{"formula": "InAlPSb", "sg": "R3m", "case": "under biaxial strain of +1% in the (0001) plane", "xc": "r²SCAN+D3(BJ)", "theoretical smallest valence-to-conduction band gap at the same k-point [eV]": 0.503}
{"formula": "HfV2O6", "sg": "P-3m1", "xc": "r2SCAN", "remark": "doubtful: it includes the strain energy of another functional's geometry", "formation energy [eV atom⁻¹]": -2.79}
{"formula": "Hf2GeSiSe2", "sg": "P-4m2", "xc": "PBE", "V/N [Å3/atom]": 18.7}
{"formula": "GaAlSb2", "sg": "P3m1", "xc": "PET-MAD-S 1.6 (machine-learned potential)", "remark": "without LO-TO splitting", "highest-frequency Γ mode without LO–TO splitting [1/cm]": 320}
{"formula": "ZrSn2O", "sg": "Cmmm", "xc": "AM05", "near-Fermi-level density of states (DOS, window half-width ≈ 0.2 eV) [states/eV per atom]": 0.375}
{"formula": "AgZn2Sn", "sg": "F-43m", "xc": "PBEsol", "ρ_calc [g/cm³]": 8.111, "nearest-neighbor distance averaged over all atoms [Å]": 2.875, "length of lattice vector a [Å]": 6.639, "average Ag-site bond length (8 nearest neighbors) [Å]": 2.875}
{"formula": "InAl3O6", "sg": "R3", "case": "under biaxial strain of -0.75% in the (10-10) plane", "xc": "PBE", "me* [mₑ]": 0.35}
{"formula": "NiAs-type NbS", "case": "under biaxial strain of +1% in the (0001) plane", "xc": "PBEsol", "softest optical mode frequency at q = 0 (negative if unstable) [1/cm]": 155.1}
{"formula": "MnFeCo", "sg": "I4mm", "case": "uniaxially strained by +2% along [100]", "xc": "PBEsol", "ρ_calc [g/cm³]": 8.468, "nearest-neighbor distance averaged over all atoms [Å]": 2.420, "min. Co–1NN distance [Å]": 2.413, "first-shell Co bond distance (max.) [Å]": 2.436, "mean strain normal to the load axis [%]": -0.813}
{"formula": "AlBN2", "sg": "Cm", "case": "under biaxial strain of -0.8% in the (100) plane", "xc": "PET-MAD-S 1.6 (machine-learned potential)", "V/N [Å3/atom]": 8.8}
{"formula": "Cd4S3Se", "sg": "Pm", "xc": "GLLB-SC", "harmonic mean of the directional hole effective masses [mₑ]": 0.395}
{"formula": "TiBr2", "case": "sheet, +2.4% uniaxial strain along the shortest lattice vector, other dimensions fixed", "xc": "r²SCAN+rVV10", "remark": "doubtful: the gap is so narrow that the bands may be inverted", "me* [mₑ]": 1.58}
{"formula": "Pb2LaTaO6", "sg": "C2/m", "xc": "PBEsol", "V/N [Å3/atom]": 15.3}
{"formula": "Al2NP", "sg": "P3m1", "xc": "MACE-MPA-0 (machine-learned potential)", "V/N [Å3/atom]": 15.2}
{"formula": "NiAgPt2", "sg": "P4/mmm", "xc": "PBE", "ħω_p,c [eV]": 5.250, "orientation-averaged ρλ product [10⁻¹⁶ Ω m²]": 8.114, "basal-plane ρλ [10⁻¹⁶ Ω m²]": 7.527, "(ρλ)_c [10⁻¹⁶ Ω m²]": 9.611}
{"formula": "Sn5MgO6", "sg": "Pm", "xc": "rSCAN", "remark": "doubtful: it includes the strain energy of another functional's geometry", "formation energy [eV atom⁻¹]": -1.63}
{"formula": "Sn4S3Se5", "sg": "Cm", "case": "under biaxial strain of +2% in the (100) plane", "xc": "PBEsol+D3(BJ)", "theoretical smallest valence-to-conduction band gap at the same k-point [eV]": 0.454}
{"formula": "Ta2GeTe", "sg": "Imm2", "case": "under biaxial strain of +1.5% in the (010) plane", "xc": "TPSS", "near-Fermi-level density of states (DOS, window half-width ≈ 0.2 eV) [states/eV per atom]": 0.246, "Fermi-surface average of vF [10⁵ m/s]": 3.883}
{"formula": "SnGeC", "sg": "Imm2", "xc": "r2SCAN", "V/N [Å3/atom]": 17.4}
{"formula": "TiVP2", "sg": "Imm2", "case": "under biaxial strain of +0.8% in the (010) plane", "xc": "PBEsol", "theoretical electronic band gap [eV]": 0.00}
{"formula": "rutile-type CaBr2", "sg": "P42/mnm", "case": "uniaxially strained by -2% along [110]", "xc": "PBE", "V/N [Å3/atom]": 34.2, "expt.": "unstrained CaBr2 (Pnnm): volume = 32.74 Å³/atom (diffraction)"}
{"formula": "CoAuAg2", "sg": "Pmm2", "case": "without spin polarization", "xc": "PBE", "remark": "doubtful: it includes the strain energy of another functional's geometry", "energy difference ΔE relative to the calculation started from ferromagnetic (FM) order [meV per Co atom]": 334.3}
{"formula": "WMoO6", "sg": "P4cc", "case": "uniaxially strained by -0.75% along [001]", "xc": "PBEsol", "energy relative to the unstrained structure [meV/atom]": 0.487, "tension-positive uniaxial stress [GPa]": -1.261}
{"formula": "Ga5PAs2Sb2", "sg": "R3m", "xc": "PBE", "formation energy [eV atom⁻¹]": -0.24}
{"formula": "Zr4Co4Sb3P", "sg": "P-43m", "xc": "PBE", "bulk modulus [GPa]": 141}
{"formula": "HfZrO4", "sg": "P4/mmm", "xc": "r2SCAN", "remark": "doubtful", "harmonic mean of the directional hole effective masses [mₑ]": 0.788}
{"formula": "Hf2CB", "sg": "R-3m", "xc": "PET-OMAD-S (machine-learned potential)", "G_VRH [GPa]": 122.0, "Young's modulus E in the Hill approximation [GPa]": 303.9, "single-crystal elastic constant C11 [GPa]": 355.9, "single-crystal elastic constant C12 [GPa]": 120.3, "single-crystal elastic constant C13 [GPa]": 131.2, "single-crystal elastic constant C33 [GPa]": 316.3}
{"formula": "BaSrHf2O6", "sg": "P4/mmm", "case": "under biaxial strain of +3% in the (001) plane", "xc": "HSE06@PBE", "theoretical smallest valence-to-conduction band gap at the same k-point [eV]": 5.480}
{"formula": "Ti2AlN MAX phase", "case": "-3% biaxial strain in (0001), no Poisson relaxation", "xc": "PET-MAD-S 1.6 (machine-learned potential)", "energy relative to the unstrained structure [meV/atom]": 23.64, "average in-plane stress (tensile positive) [GPa]": -10.62}
{"formula": "rutile GeO2", "case": "uniaxially strained by +0.75% along [001]", "xc": "LDA", "theoretical smallest valence-to-conduction band gap at the same k-point [eV]": 1.443, "expt.": "unstrained GeO2 (rutile, P42/mnm): band gap = 4.68 eV (10 K, optical absorption)"}
{"formula": "Ge2Au2Te5", "sg": "P-3m1", "xc": "PBE", "remark": "doubtful", "near-Fermi-level density of states (DOS, window half-width ≈ 0.2 eV) [states/eV per atom]": 0.406}
{"formula": "AlPO4 tridymite", "sg": "P63mc", "case": "+2.4% biaxial strain in (0001), no Poisson relaxation", "xc": "HSE06@PBE", "theoretical electronic band gap [eV]": 6.87, "expt.": "unstrained AlPO4 (phase not stated): optical gap = 8.1 eV"}